Computed values

When CsI5Sn2 (space group Cmmm) is calculated with r²SCAN+rVV10, the net magnetization is 0.00 Bohr magnetons per atom.
When P3STh2 (space group Pmma) is calculated with optB86b-vdW, the ΔE_f is -1.45 eV atom⁻¹.
We ran r²SCAN+rVV10 on As2Se3 (space group C2) and found that its average volume per atom is 26.7 Å3/atom. In the lab, As2Se3 (P21/c) shows a volume of 25.93 Å³/atom (diffraction).
When AlAsO4 (aluminum arsenate) (space group I4_1md) is calculated with r²SCAN, the modulus of elasticity in shear is 152 GPa and the Young's modulus is 375 GPa.
We ran r²SCAN on the (10-17) surface of Ca2Rh3Sb (space group R-3m) and found that its E_vac − E_F is 3.34 eV.
When Cl5Ga3O (space group P-1) is calculated with HSE, the calculated band gap is 4.73 eV.
When CuNi3O4 (space group C2/m) is calculated with HSE, the highest Γ-point phonon frequency without LO–TO splitting (HSE06) is 593 cm-1, the integrated molar absorption coefficient of the strongest IR line at the HSE06 level is 1512 km/mol per formula unit, the total IR intensity per unit volume (HSE06) is 59.48 km/mol per Å³, the HSE06 IR intensity ratio I_max/ΣI is 34 % and the ν (strongest IR line, HSE06) is 413 cm-1.
When BiCu3La3Sb3 (space group C2) is calculated with r²SCAN, the largest eigenvalue of κ_lat (r2SCAN, phonon BTE, T = 300 K) is 2.25 W m-1 K-1.
We ran r²SCANh on PbTa2O6 (lead metatantalate) (space group R-3m) and found that its calculated band gap is 4.37 eV.
We ran r²SCAN on the (001) surface of Ni9Pt (space group I4/mmm) and found that its E_vac − E_F is 4.92 eV.
When As2PtSr2 (space group Immm) is calculated with r²SCAN, the compression modulus is 62 GPa.
We ran HSE06 with spin-orbit coupling where it matters, at 300 K on CaS2Tl2 (space group R-3m) and found that its HSE06 hole DOS mass is 0.41 m₀ and its m*_DOS,e (HSE06) is 2.44 m₀.
We ran GGA-PBEsol on NaPt3O6 (space group Cmmm) and found that its average volume per atom is 11.5 Å3/atom.
When (SF3)(BF4) (space group P21/m) is calculated with HSE, the calculated band gap is 7.68 eV.
When N3YZr2 (space group I4/mmm) is calculated with r²SCAN, the crystallographic density D_x is 6.77 g/cm^3, the E_hull (compound itself excluded from the hull) is 46 meV per atom, the cohesive energy (E_coh) is 6.90 eV atom⁻¹ and the electronic density of states at the Fermi level N(E_F) is 0.25 per eV per atom.
We ran r²SCAN+rVV10 on Pt2SnS6 (space group P3m1) and found that its ΔE_f is -0.46 eV atom⁻¹.
We ran r²SCAN on V3Cr3Al2 (space group Ia-3d) and found that its calculated band gap is 0.00 eV.
When KPt2Se3 (space group R-3m) is calculated with optB86b-vdW, the crystallographic density D_x is 7.32 g/cm^3 and the E_hull (compound itself excluded from the hull) is -20 meV per atom.
We ran HSE on Ge2O10Ti3 (space group Cmm2) and found that its average volume per atom is 9.9 Å3/atom.
When F6FeLa (space group R-3) is calculated with r²SCAN+U, the ΔE_f is -3.51 eV atom⁻¹.
When Ag2GeHgS2Te2 (space group C2) is calculated with r²SCAN+rVV10, the modulus of elasticity in shear is 14 GPa and the Young's modulus is 37 GPa.
We ran r²SCAN+D4 on AgAuSe (space group Cmme) and found that its net magnetization is 0.00 Bohr magnetons per atom.
We ran strained cells' stresses (r²SCAN+rVV10) on Ac3BaC8Co3Ni (space group P4_1) (temperature: 600, bands: hse06, carriers: electrons, doping: 19) and found that its longitudinal elastic constant supplied to AMSET is 210 GPa.
When O3RbTe (space group Fm-3m) is calculated with HSE, the calculated min. direct gap is 1.98 eV.